CsFeCl$_3$·2H$_2$O (space group Pcca); r²SCAN+U; volume: 16.9 Å³ per atom; vs experiment: volume 16.76 Å³/atom (diffraction)
Ba$_2$SnBi$_3$ (space group Pnma); r²SCAN+rVV10; volume: 37.0 Å³ per atom
Cs$_3$Pb$_2$NpS$_6$ (space group C2/m); r²SCAN+rVV10; volume: 30.6 Å³ per atom
PaPt3 (space group P63/mmc); DFT (r2SCAN); volume: 18.0 Å³ per atom